Calculated properties

compound & space group & system & theory & volume [Å³ per atom] & measured \\
\hline
orthorhombic ordered Hf₁.₅Zr₀.₅N & Amm2, #38 & at p = 15 GPa & DFT-r2SCAN & 14.5 & - \\
tetragonal ordered Hf₀.₂₅Zr₀.₅Ti₀.₂₅O₂ & P4̄m2, #115 & - & MACE-MPA-0+D3(BJ) (machine-learned potential) & 11.0 & - \\
3R-NbSe₂ & - & (0001) biaxial strain, ε = -1.5% & PBE+D3(BJ) & 20.3 & unstrained NbSe2 (R3m): volume 21.62 Å³/atom (diffraction) \\
RbScNiN2 & P-4m2 & - & DFT-PBE & 18.9 & - \\
tetragonal NbO₄Ti & P4/mmm, #123 & uniaxial [001] strain of -0.8% & MACE-MPA-0 (machine-learned potential) & 10.1 & - \\
hexagonal ordered Hf₀.₅Zr₀.₅N & P6̄m2, #187 & (0001) biaxial strain, ε = +1.6% & PET-OMAD-S (machine-learned potential) & 11.8 & - \\
orthorhombic ordered Ta₁.₅Nb₀.₅O₅ & Pmm2, #25 & - & DFT-PBE & 12.7 & - \\
orthorhombic Al₆CoIr₅ & Cmmm, #65 & uniaxial [100] strain of -1% & DFT-PBE & 13.4 & - \\
hexagonal AuCuTe₄V₂ & P6̄m2, #187 & at p = 15 GPa & DFT-PBE & 19.9 & - \\
orthorhombic ordered Hf₀.₅Zr₀.₅O₂ & Cmmm, #65 & - & SevenNet-0+D3(BJ) (machine-learned potential) & 12.8 & - \\
orthorhombic ordered In₀.₅Ga₀.₅P₀.₅As₀.₅ & Pmm2, #25 & (100) biaxial strain, ε = +1% & PBE+D3(BJ) & 24.9 & - \\
monoclinic S₂Zr & P2₁/c, #14 & (010) biaxial strain, ε = -0.8% & PET-OMAD-S (machine-learned potential) & 19.6 & - \\
orthorhombic Pb₂Se₃Sn & Pmmm, #47 & at p = 4.5 GPa & DFT-PBE & 24.7 & - \\
cubic perovskite O₃SnSr & - & at p = 4 GPa & vdW-DF & 14.2 & O3SnSr (Pnma) at ambient pressure: volume 13.13 Å³/atom (diffraction) \\
tetragonal CdO₂Sn & P4mm, #99 & - & DFT (LDA) & 16.1 & - \\
TlSe-type InGaSe2 & I4/mcm & -1.5% biaxial strain in the (110) plane & DFT-PBEsol & 24.1 & - \\
hexagonal AlNZr₂ & P6₃/mmc, #194 & (0001) biaxial strain, ε = +0.8% & DFT-PBEsol & 16.3 & - \\
trigonal ordered In₀.₅Ga₀.₂₅Al₀.₂₅P & P3m1, #156 & - & DFT-PBE & 23.6 & - \\
C11b Si₂W & - & uniaxial [100] strain of -1% & DFT-PBEsol & 13.3 & unstrained Si2W (I4/mmm): volume 13.48 Å³/atom (diffraction) \\
Fe3Co3Ni4 & P4mm & +2% uniaxial strain along [001] & SevenNet-0 (machine-learned potential) & 11.0 & - \\
nevskite (BiSe) & P3̄m1, #164 & - & GFN1-xTB (tight binding) & 26.7 & BiSe (Fm-3m): volume 26.87 Å³/atom (diffraction) \\
monoclinic ordered Cd₀.₇₅Zn₀.₂₅S₀.₅Se₀.₅ & Pm, #6 & (001) biaxial strain, ε = +1.2% & DFT-PBEsol & 25.3 & - \\
IrCu & P4/mmm & - & DFT-PBE & 13.4 & - \\
rhombohedral CNTiW & R3m, #160 & - & DFT-r2SCAN & 10.1 & - \\